Ti$_5$Fe$_3$O$_{12}$ [P1, triclinic]
functional: r2SCAN+U
ρ: 4.67 g/cc
energy relative to competing phases: 54 meV per atom

TcMnO$_3$ [R-3, rhombohedral]
functional: r2SCAN+U
magnetic moment: 0.40 μB/atom

NiAgF$_3$ [Cmcm, orthorhombic]
functional: r2SCAN+U
theoretical band gap E$_g$: 2.31 eV

ThCo5 [P6/mmm]
functional: r2SCAN
volume magnetization μ$_{0M}$: 0.96 T
magnitude of the spin polarisation of the Fermi-level density of states: 72 %
experiment: saturation moment per atom = 0.783 μB (0 K)

NbCsN$_2$ [I-42d, tetragonal]
functional: r2SCAN+rVV10
E$_f$: -1.06 eV atom⁻¹

VO$_2$ [Pca2$_1$, orthorhombic]
functional: PBE+U
magnetic moment: 0.33 μB/atom

La2YI3 [P6322]
functional: r2SCAN+rVV10
mean atomic volume: 31.6 Å^3/atom

Rb$_7$Cs$_2$Br$_9$ [Amm2, orthorhombic]
functional: r2SCAN+rVV10
ρ: 3.17 g/cc
energy relative to competing phases: 74 meV per atom
cohesion energy: 3.08 eV atom⁻¹

BeKAs [P2$_1$3, cubic]
functional: r2SCAN+rVV10
E$_f$: -0.37 eV atom⁻¹

Ti$_2$CsTe$_3$ [Cmcm, orthorhombic]
functional: r2SCAN
ρ: 4.46 g/cc
cohesion energy: 3.76 eV atom⁻¹

SnMnCu$_2$ [Fm-3m, cubic]
functional: r2SCAN+rVV10
ρ: 8.50 g/cc
energy relative to competing phases: 59 meV per atom
cohesion energy: 3.81 eV atom⁻¹
DOS(E$_F$): 0.26 per eV per atom

PtTe$_2$Br$_6$ [P-1, triclinic]
functional: rev-vdW-DF2
mean atomic volume: 32.9 Å^3/atom

FeNi$_2$LiO$_4$ [P4/mmm, tetragonal]
functional: r2SCAN+U
largest local moment: 3.96 μB
volume magnetization μ$_{0M}$: 0.00 T
lowest energy among non-FM spin configurations, referenced to FM: -156 meV per magnetic atom

U$_2$CuAsN$_2$ [P6$_3$/mmc, hexagonal]
functional: r2SCAN
E$_f$: -1.13 eV atom⁻¹

VO$_3$H$_2$ [C2/c, monoclinic]
functional: r2SCAN
ρ: 3.30 g/cc
energy relative to competing phases: 7 meV per atom
cohesion energy: 4.81 eV atom⁻¹
experiment: density = 3.24 g/cm³ (duttonite, calculated from X-ray cell)

MnNaO$_2$ [Cmcm, orthorhombic]
functional: r2SCAN+U+rVV10
mean atomic volume: 10.7 Å^3/atom
experiment: MnNaO2 (C2/m): volume = 10.70 Å³/atom (diffraction)

RbClO$_4$Ne [F-43m, cubic], start: r²SCAN
functional: G₀W₀@r2SCAN
minimum direct band gap E$_g$ (G0W0 on r2SCAN): 10.00 eV
r2SCAN-based G0W0 direct–fundamental gap difference: 0.00 eV

alpha-AlLiO$_2$
functional: r2SCAN+D4
theoretical minimum vertical gap between the valence and conduction bands: 7.71 eV

MnCoSr$_2$O$_6$ [I4/mmm, tetragonal]
functional: r2SCAN+U
ρ: 5.61 g/cc
DOS(E$_F$): 0.445 per eV per atom

BaB$_2$S$_4$ [Cc, monoclinic]
functional: r2SCAN
magnetic moment: 0.00 μB/atom

Na2FeF4 [Cmmm]
functional: HSE06
theoretical band gap E$_g$: 3.47 eV

BeZrO2S [C2221]
functional: PBE
theoretical band gap E$_g$: 1.40 eV

AlNi$_6$Ta [P4/mmm, tetragonal]
functional: r2SCAN
ρ: 10.15 g/cc
cohesion energy: 5.35 eV atom⁻¹
DOS(E$_F$): 0.131 per eV per atom

ScPb$_2$TlS$_4$ [R-3m, rhombohedral]
functional: r2SCAN+rVV10
ρ: 6.57 g/cc
cohesion energy: 4.22 eV atom⁻¹

WLaBaLiO$_6$ [P1, triclinic]
functional: r2SCAN
electronic part of the relative permittivity at the r²SCAN level: 4.39

BeFeMnB [Pmc2$_1$, orthorhombic], transition: Curie
functional: PBE linear response
linear-response Curie–Weiss temperature Θ$_{CW}$: 1608 K
linear-response magnon bandwidth W: 710 meV

NaSrFe2O6 [Fm-3m], transition: Curie
functional: PBE force theorem, mean field
Curie temperature T$_C$ in the mean-field approximation (force theorem): 508 K

VF$_4$ [Cmce, orthorhombic]
functional: r2SCAN+U+rVV10 fit to orders, mean field
mean-field Néel temperature T_N from energy mapping: 46 K

TaBr4F [I4/m]
functional: r2SCAN+rVV10
E$_f$: -1.50 eV atom⁻¹

BaZn2BiSb [Pnma]
functional: HSE06
theoretical minimum vertical gap between the valence and conduction bands: 0.23 eV

KNiAu$_3$C$_6$N$_6$ [P312, trigonal]
functional: r2SCAN
ρ: 4.55 g/cc
energy relative to competing phases: 228 meV per atom
cohesion energy: 5.17 eV atom⁻¹

MnNaRb$_2$F$_6$ [I4/mmm, tetragonal]
functional: PBE
ρ: 3.75 g/cc
energy relative to competing phases: -13 meV per atom
cohesion energy: 4.06 eV atom⁻¹